Task: estimate the PW91 result for GaBP2 (No. 156).
Answer: C13 39.64 GPa, C33 293.1 GPa and C44 62.55 GPa

Experimentally, Pd (Fm-3m) has a Poisson's ratio of 0.374. Experimentally, Pd (fcc, Fm-3m) has a longitudinal speed of sound of 4540 m/s (293 K) and a transverse speed of sound of 1900 m/s.
Q: What does PBEsol give for hcp Pd?
A: The C13 is 146.6 GPa, the C33 is 301.1 GPa, the C44 is 32.29 GPa, the ν_VRH is 0.398, the speed of sound (longitudinal, polycrystalline) is 4.648 km/s and the transverse sound velocity vt of the polycrystalline aggregate is 1.913 km/s.

Q: What does LDA give for TiInN2 (P4/mmm)?
A: The C13 is 161.1 GPa, the C33 is 310.5 GPa, the C44 is 99.32 GPa, the ν_VRH is 0.292, the speed of sound (longitudinal, polycrystalline) is 7.248 km/s and the transverse sound velocity vt of the polycrystalline aggregate is 3.928 km/s.

Task: estimate the PBEsol result for HfSi4C5 (No. 82).
Answer: C13 151.8 GPa, C33 316.5 GPa and C44 132.8 GPa

Q: What does PBEsol give for hafnium tantalum boride (HfTaB2) (No. 123) (at the lattice parameters of HfTaC2)?
A: The C13 is 120.6 GPa, the C33 is 733.1 GPa, the C44 is 117.6 GPa, the ν_VRH is 0.274, the speed of sound (longitudinal, polycrystalline) is 6.319 km/s and the transverse sound velocity vt of the polycrystalline aggregate is 3.524 km/s.

Task: estimate the LDA result for δ′-NbN (No. 194).
Answer: C13 191.7 GPa, C33 680.6 GPa and C44 222.7 GPa

Task: estimate the rev-vdW-DF2 result for Al5P2As3 (R3m).
Answer: C13 35.85 GPa, C33 148.5 GPa and C44 38.16 GPa

Task: estimate the LDA result for Ge2Sc2Te5 (No. 164).
Answer: C13 21.73 GPa, C33 61.58 GPa and C44 19.94 GPa